r2SCAN meta-GGA gives LiZnNb₃O₉ (Cc, no. 9) a calculated smallest valence-to-conduction band separation at the same k-point of 3.21 eV.
HSE06+D3 predicts that Sc₂Se₂BrCl (Pmm2, no. 25) has a calculated smallest valence-to-conduction band separation at the same k-point of 2.29 eV, a mass density of 4.08 g/cm³ and a signed distance to the hull of all other phases (positive above) of 18 meV atom⁻¹.
HSE06 hybrid DFT gives WSCl4 (P-1) a calculated smallest valence-to-conduction band separation at the same k-point of 2.75 eV.
r2SCAN meta-GGA gives SrLa2O4 (Pnma) a calculated smallest valence-to-conduction band separation at the same k-point of 3.77 eV.
HSE06 hybrid DFT predicts that Ba₂OS (P4/nmm, no. 129) has a calculated smallest valence-to-conduction band separation at the same k-point of 3.24 eV.
HSE06+D3 predicts that Rb₆OSe₂ (P3̄, no. 147) has a calculated smallest valence-to-conduction band separation at the same k-point of 2.87 eV and a mass density of 4.12 g/cm³.
HSE06 hybrid DFT predicts that Li₄MgSeS₂ (R3m, no. 160) has a calculated smallest valence-to-conduction band separation at the same k-point of 4.38 eV, a mass density of 2.46 g/cm³ and a signed distance to the hull of all other phases (positive above) of 29 meV atom⁻¹.
HSE06 hybrid DFT gives monoclinic sodium metathioantimonite (C2/c, no. 15) a calculated smallest valence-to-conduction band separation at the same k-point of 1.31 eV. Measurements on NaSbS2 (alloy, Fm-3m) find a smallest direct gap of 2.0 eV (film, optical absorption).
HSE06 hybrid DFT predicts that KGaH₂ (Cmcm, no. 63) has a calculated smallest valence-to-conduction band separation at the same k-point of 1.80 eV.
DFT (PBE) predicts that zirconium orthogermanate (ZrGeO₄) (P4̄2₁m, no. 113) has a calculated smallest valence-to-conduction band separation at the same k-point of 2.36 eV.
HSE06 hybrid DFT predicts that lead tetroxide (Pb₃O₄) (Pbam, no. 55) has a calculated smallest valence-to-conduction band separation at the same k-point of 2.57 eV.
r²SCAN+rVV10 predicts that AuSi₃P₃ (R3m, no. 160) has a calculated smallest valence-to-conduction band separation at the same k-point of 0.94 eV.
HSE06 hybrid DFT gives rubidium metazirconate (Rb₂ZrO₃) (Cmcm, no. 63) a calculated smallest valence-to-conduction band separation at the same k-point of 5.12 eV.
HSE06 hybrid DFT gives Rb₂HfAs₂ (Ibam, no. 72) a calculated smallest valence-to-conduction band separation at the same k-point of 1.29 eV.
HSE06 hybrid DFT predicts that orthorhombic CaGe₂O₅ has a calculated smallest valence-to-conduction band separation at the same k-point of 4.88 eV.
HSE06 hybrid DFT predicts that antiperovskite Ca₃SbN has a calculated smallest valence-to-conduction band separation at the same k-point of 1.10 eV and a calculated band gap in the presence of spin-orbit coupling of 0.97 eV.
HSE06 hybrid DFT gives KPdTlAs2 (Cmcm) a calculated smallest valence-to-conduction band separation at the same k-point of 0.82 eV and a calculated band gap in the presence of spin-orbit coupling of 0.33 eV.
HSE06+D3 gives bismuth thiobromide (BiSBr) (Pnma, no. 62) a calculated smallest valence-to-conduction band separation at the same k-point of 2.84 eV, a mass density of 6.87 g/cm³ and a signed distance to the hull of all other phases (positive above) of -42 meV atom⁻¹. Experimentally, it has a density of 6.83 g/cm³ (298 K, X-ray). Experimentally, BiSBr (Pnma) has a smallest direct gap of 2.03 eV (film, photothermal deflection spectroscopy).
HSE06 hybrid DFT gives Sn(NH3)Br2 (Cm) a calculated smallest valence-to-conduction band separation at the same k-point of 3.47 eV.
HSE06 hybrid DFT gives tin(II) oxide (SnO) (P2₁/c, no. 14) a calculated smallest valence-to-conduction band separation at the same k-point of 2.20 eV. Experimentally, SnO (P4/nmm) has a smallest direct gap of 2.5 eV.
HSE06 hybrid DFT predicts that lead diiodide (PbI₂) (C2/m, no. 12) has a calculated smallest valence-to-conduction band separation at the same k-point of 2.97 eV. In experiments on PbI2 (P-3m1), the band gap is 2.6 eV (300 K).
DFT (PBEsol) predicts that Na₇(HPO₄)₂(PO₄) (Pmn2₁, no. 31) has a calculated smallest valence-to-conduction band separation at the same k-point of 3.86 eV.
HSE06 hybrid DFT predicts that Sr2WRe2O12 (Pba2) has a calculated smallest valence-to-conduction band separation at the same k-point of 4.00 eV.
HSE06 hybrid DFT predicts that NaAlS₂ (R3̄m, no. 166) has a calculated smallest valence-to-conduction band separation at the same k-point of 4.08 eV.